DFT results

Within DFT (PBEsol), neutral interstitial selenium in Cs2Se [Pnma, No. 62] (supercell size: 24 atoms, chemical potential limit: Cs-rich) is found to have a defect formation energy of 3.13 eV.

Within PET-MAD-S 1.6 (machine-learned potential), RhPt [R-3m, No. 166] is found to have a volume of 14.6 Å³ per atom.

Neutral cadmium on the tellurium site in Mg2Cd2Se3Te [Pmm2, No. 25] (32-atom supercell, referenced to the pure elements) was studied in DFT (PBE), where its defect formation energy equals 2.81 eV.

The (110) face of GaP (7.8-Å-thick slab) was studied in DFT-LDA, where its electron affinity equals 4.38 eV. When it is measured, the electron affinity is 3.74 eV ((110) face, photoemission ionisation energy less the band gap).

A niobium-on-tantalum substitution (8-fold site) in hexagonal Ta5Si3 [P63/mcm, No. 193] (substitution level 1/20) was studied in revTPSS, where its density of states within about 0.4 eV of the Fermi level equals 0.613 states/eV per atom.

Cd2Zn2SSe3 [Pm, No. 6] was studied in MACE-MPA-0 (machine-learned potential), where its energy of formation equals -0.67 eV per atom.

TaNbC [P3m1, No. 156] was studied in DFT (PBE), where its density of states within about 0.4 eV of the Fermi level equals 0.378 states/eV per atom.

The (11-20) surface of Hg4ZnSe5 [R3m] (8.5 Å film) was studied in DFT (PBE), where its electron affinity equals 4.59 eV.

BaSr3Ca2Mo2O12 [P-4m2, No. 115] was studied in DFT (PBE), where its volume equals 14.6 Å³ per atom.

HfTaTe4 [P2/m, No. 10] was studied in rev-vdW-DF2, where its energy of formation equals -0.54 eV per atom.

Neutral interstitial magnesium in B4 MgO (cell size N_atoms = 36) was studied in DFT (PBEsol), where its largest shift of a host atom equals 0.788 Å.

Within DFT (PBEsol), the (10-10) face of Ga3Sc2AlN6 [P31m, No. 157] (4.9-Å-thick slab) is found to have an electron affinity of 2.80 eV.

Within DFT (PBEsol), a (001)-oriented slab of Hf3C2N (≈14 Å thick, C → Si substitution at the outermost C sites) is found to have a work function of 4.24 eV.

An indium-on-cadmium substitution in chalcopyrite CdSiAs2 (substitution level 1/8) was studied in SCAN (remark: doubtful: it includes the strain energy of another functional's geometry), where its substitution energy equals 0.81 eV.

Within MACE-MPA-0+D3(BJ) (machine-learned potential), a zinc-on-gallium substitution (site 1 of 2) in ε-GaTe (substitution level 1/16) is found to have a substitution energy of 0.20 eV.

Fe2W2Ni [Cmmm] was studied in DFT (PBE) (remark: doubtful: it includes the strain energy of another functional's geometry), where its energy of formation equals 0.15 eV per atom.

Zr2BC2 [Fmmm, No. 69] was studied in DFT (r2SCAN), where its lattice constant a equals 4.729 Å, its lattice constant b equals 4.731 Å, its lattice constant c equals 10.78 Å, its density equals 5.985 g/cm³, its mean distance to the nearest neighbour equals 1.816 Å and its mean distance from Zr to its 5 nearest neighbours equals 2.343 Å.

Within DFT (PBEsol), the (001) face of Au4Cu [C2/m, No. 12] (11.7-Å-thick slab) (remark: doubtful: it includes the strain energy of another functional's geometry) is found to have a surface energy of 1.12 J/m². When Cu0.2Au0.8 (alloy) is measured, the mean surface energy is 1.14 J/m² (1123 K).

Cd4HgS5 [I-4m2] was studied in DFT (PBE), where its bulk modulus equals 53 GPa.

Within PET-OMAD-S (machine-learned potential), Ga4PSb3 [Amm2, No. 38] is found to have an energy of formation of -0.15 eV per atom.

A sheet of Ga2SeS was studied in GLLB-SC, where its mean electron mass equals 0.37 electron masses.

TaNb2C3 [P-3m1, No. 164] was studied in DFT (PBEsol), where its density of states within about 0.4 eV of the Fermi level equals 0.338 states/eV per atom.

Within DFT-LDA, ζ′-Au5Sn [R32, No. 155] (remark: doubtful) is found to have a density of states within about 0.4 eV of the Fermi level of 0.245 states/eV per atom.

A neutral niobium vacancy in B-Nb2O5 [C2/c, No. 15] (supercell size: 28 atoms, chemical potential limit: O-rich) was studied in DFT (PBE) (remark: doubtful), where its defect formation energy equals 7.32 eV.

The (11-20) surface of In3PAs2 [P3m1] (8.6 Å film) was studied in DFT (PBE), where its surface energy equals 0.47 J/m².

A (010)-oriented slab of PtSi (slab thickness of about 7 Å) was studied in DFT (r2SCAN), where its density of states within about 0.2 eV of the Fermi level equals 0.354 states/eV per atom.

Within DFT-LDA, a two-dimensional structure of PtTe [R-3m, No. 166] (layer count 2) is found to have a work function of 4.83 eV.

Within PET-MAD-S 1.6 (machine-learned potential), a sheet of TaZrS4 [P2/m] (1 layer) (remark: doubtful: it includes the strain energy of another functional's geometry) is found to have an energy of formation of -1.47 eV per atom.

Within DFT (r2SCAN), the (11-20) face of CaGaGeH [P3m1, No. 156] (4.2-Å-thick slab) is found to have an electron affinity of 3.44 eV.

Within rev-vdW-DF2, a two-dimensional structure of orthorhombic GeSe (layer count 4) is found to have a mean distance to the nearest neighbour of 2.569 Å, a height between the outermost atoms of 19.14 Å and a mean spacing of the layers of 5.514 Å.

Na6ZnSn2 [C2/m] was studied in DFT (PBEsol), where its lattice constant a equals 9.985 Å, its lattice constant b equals 5.429 Å, its lattice constant c equals 9.232 Å, its density equals 2.955 g/cm³, its mean distance to the nearest neighbour equals 2.967 Å and its β of the conventional cell equals 98.18 °. As measured, it has a = 10.077, b = 5.473, c = 9.316 Å (single crystal, 293 K, single-crystal X-ray diffraction, on the paper's own axes).

The (001) face of pseudobrookite Fe2TiO5 (10.1-Å-thick slab) was studied in DFT (PBE) (remark: not the ground state), where its largest spin moment on one atom equals 3.583 μB.